[r2SCAN] Br4Cl2Cs2Te in I4/mmm, at the lattice parameters of Rb2TeCl2Br4: computed band gap Eg = 2.2 eV
[PBEsol] CdSc2Se4 in P-42m, at the lattice parameters of CdGa2Se4: low-frequency dielectric constant = 11
[HISS] GaMg3N3 in P4/mmm (remark: without LO-TO splitting): highest-frequency Γ mode without LO–TO splitting = 902 1/cm
[PBEsol+D3] CsS in Immm: volume per atom = 40 Å³/atom; vs experiment: volume = 43.97 Å³/atom (diffraction)
[HSE06] In2AlNAs2 in Cm: heat of formation = -0.3 eV atom⁻¹
[optB88-vdW] Ru2Sc3Si in P4/mmm: volume per atom = 17 Å³/atom
[PBEsol] Cd3ClI2P in Pm: lattice parameter along the a axis = 7.043 Å, b = 4.361 Å, c lattice constant = 7.718 Å, theoretical density = 4.617 g/cc, average distance from each atom to its closest neighbor = 2.599 Å, lattice angle β of the conventional cell = 93.96 °
[MS-PBEl] Ag3Nb4 in P6/mmm: heat of formation = 0.3 eV atom⁻¹
[HSE06] B2CuFe in Imm2 (remark: doubtful: a missing or small moment may come from starting with too little spin, or none): lowest optical phonon frequency at Γ (imaginary shown as negative) = 133.2 1/cm
[MACE-MPA-0 (machine-learned potential)] CuAl2-type BFe2, pressure: 4 GPa: lowest optical phonon frequency at Γ (imaginary shown as negative) = 79.81 1/cm
[AM05] AuC4Cs2N4Rb in Cc (remark: doubtful: it includes the strain energy of another functional's geometry): E_mix (ref. Cs3AuC4N4 and Rb3AuC4N4, both R3c) = 0.762 meV/atom
[HSE06] BGaTa2 in P6_3/mmc: lowest optical phonon frequency at Γ (imaginary shown as negative) = 65.84 1/cm